{"compound": "trigonal germania", "space_group": "P-31m, No. 162", "system": "temperature: 300", "method": "r2SCAN meta-GGA", "lattice thermal conductivity in its best direction at 300 K by the Boltzmann equation in r2SCAN [W/(m K)]": 25.06, "mean lattice thermal conductivity with one isotope of each element at 300 K by the Boltzmann equation in r2SCAN [W/(m K)]": 22.96, "share of the heat-carrying phonons' scattering that is by four-phonon collisions at 300 K by the Boltzmann equation in r2SCAN [%]": 2.1, "free path beyond which half of the heat is carried at 300 K by the Boltzmann equation in r2SCAN [nm]": 61.1, "lattice thermal conductivity along a at 300 K by the Boltzmann equation in r2SCAN [W/(m K)]": 20.78, "lattice thermal conductivity along b at 300 K by the Boltzmann equation in r2SCAN [W/(m K)]": 20.78, "experiment": "GeO2 (P42/mnm): thermal conductivity = 52.9 W/(m K) (film, 1100 nm, along c, 300 K, time-domain thermoreflectance)"}
{"compound": "AlSiP3", "space_group": "Pnma", "method": "r2SCAN+rVV10", "shear modulus [GPa]": 55, "Young's modulus [GPa]": 134}